Computed values

Task: estimate the MEAM (force field) result for CrFe5Ni (space group R3m).
Answer: volume 11.7 Å³ per atom

Task: estimate the MACE-MPA-0 (machine-learned potential) result for ordered Mg0.5Hg0.25Zn0.25Se0.75S0.25 (space group Cm, No. 8) (under an applied pressure of 1.5 GPa).
Answer: volume 25.4 Å³ per atom

Q: What does SOGGA give for Nb5Mo3 (space group P4/mmm, No. 123) (-0.8% strain applied along the [001] axis)?
A: The volume is 16.4 Å³ per atom.

Task: estimate the DFT (r2SCAN) result for Ta3Ni4 (space group I4/mmm) (-1% uniaxial strain along [100]).
Answer: volume 13.7 Å³ per atom

Q: What does DFT (r2SCAN) give for K2TaRuO6 (space group Fm-3m) (remark: not the ground state)?
A: The volume is 12.3 Å³ per atom.

Task: estimate the GFN1-xTB (tight binding) result for ordered Ga0.5Al0.5As (space group R3m, No. 160).
Answer: volume 22.8 Å³ per atom

Q: What does revTPSS give for ScPtNS (space group P4/mmm)?
A: The volume is 14.3 Å³ per atom.

Q: What does PET-OMAD-S (machine-learned potential) give for In2AsPS6 (space group Imm2, No. 44)?
A: The volume is 23.3 Å³ per atom.

Task: estimate the SG4 result for ZrTa5B6 (space group C2/m) (+2% biaxial strain in the (001) plane).
Answer: volume 12.5 Å³ per atom

Q: What does PET-MAD-S 1.6 (machine-learned potential) give for Sn3SeTe2 (space group P-3m1, No. 164)?
A: The volume is 30.8 Å³ per atom.

Q: What does DFT (r2SCAN) give for ordered HgSe0.5S0.5 (space group P-4m2, No. 115)?
A: The volume is 27.9 Å³ per atom.

Task: estimate the DFT (PBEsol) result for ordered Na0.25Li0.75AuBr2 (space group R-3m, No. 166) (biaxially strained by +2.4% in the (0001) plane).
Answer: volume 28.8 Å³ per atom

Q: What does PET-OMat-S (machine-learned potential) give for SnPb5SeTe5 (space group Pm, No. 6)?
A: The volume is 34.4 Å³ per atom.

Task: estimate the DFT (r2SCAN) result for Nb8CuNi3In12 (space group R-3m, No. 166).
Answer: volume 18.3 Å³ per atom

Q: What does DFT (r2SCAN) give for SrB2PbO6 (space group R-3, No. 148)?
A: The volume is 12.7 Å³ per atom.

When SrRuO3 (Pnma) at ambient pressure is measured, the volume is 12.08 Å³/atom (diffraction).
Task: estimate the DFT (PBEsol) result for SrRuO3 (space group P6_3mc, No. 186) (under an applied pressure of 20 GPa).
Answer: volume 11.2 Å³ per atom

Q: What does Stillinger-Weber (force field) give for Zn6TeS5 (space group P31m, No. 157)?
A: The volume is 21.3 Å³ per atom.

When LaB6 (Pm-3m) is measured, the volume is 10.26 Å³/atom (diffraction).
Q: What does PET-MAD-S 1.6 (machine-learned potential) give for LaB6 (space group Pm-3m)?
A: The volume is 10.4 Å³ per atom.

Task: estimate the DFT (r2SCAN) result for RuCu11 (space group C2/m, No. 12).
Answer: volume 11.7 Å³ per atom

In experiments on TiTe (P63/mmc), the volume is 20.34 Å³/atom (diffraction).
Task: estimate the AM05 result for TiTe (space group Cmcm, No. 63).
Answer: volume 20.9 Å³ per atom

Task: estimate the PET-OMat-S (machine-learned potential) result for Ca3MgZn2N2Bi2 (space group Pm) (remark: doubtful: it relaxed to a cell whose proportions differ from the given one's by over 8%).
Answer: volume 22.0 Å³ per atom

Q: What does DFT (PBEsol) give for BaGdGe2 (space group Cmcm, No. 63)?
A: The volume is 27.2 Å³ per atom.

Measurements on UPSe (P4/nmm) find a volume of 21.30 Å³/atom (diffraction).
Q: What does DFT (PBEsol) give for UPSe (space group P4/nmm, No. 129)?
A: The volume is 19.7 Å³ per atom.

Experimentally, NO2 (P21/c) at ambient pressure has a volume of 13.54 Å³/atom (228 K, diffraction).
Task: estimate the r²SCAN+D3(BJ) result for NO2 (space group P-1, No. 2) (under an applied pressure of 1.5 GPa).
Answer: volume 11.6 Å³ per atom